Calculated properties

| Compound | Space group | System | lab value | Theory | Theoretical band gap [eV] |
|---|---|---|---|---|---|
| wurtzite GaN | P63mc | (10-10) surface, 5.5 Å film | bulk GaN (wurtzite, P63mc): band gap = 3.39 eV (298 K) | HSE06@PBE | 3.1 |
| W4S7Te | Cm | sheet, 2 layers | - | HSE06@PBE | 1.6 |
| NaS2 | I-42d | (110) surface, 6.9 Å film | - | DFT (PBE) | 2.0 |
| monoclinic InGaPAs | Cm | - | - | r2SCAN+D3(BJ) | 0.5 |
| ZrVN2 | R-3m | (10-10) surface, 5.4 Å film | - | DFT (PBEsol) | 0.0 |
| vacancy-ordered double perovskite cesium tin(IV) chloride | - | - | optical gap = 4.66 eV (diffuse reflectance) | HSE06@PBE | 4.0 |
| layered hexagonal aluminum nitride(101̄0) | - | film thickness 11.5 Å | bulk AlN (2H wurtzite, P63mc): band gap = 6.3 eV (direct) | WC | 1.8 |
| D022 tantalum trialuminide(100) | - | film thickness 7.7 Å | bulk TaAl3 (I4/mmm): band gap = 0 eV (metallic, no gap) | DFT (r2SCAN) | 0.0 |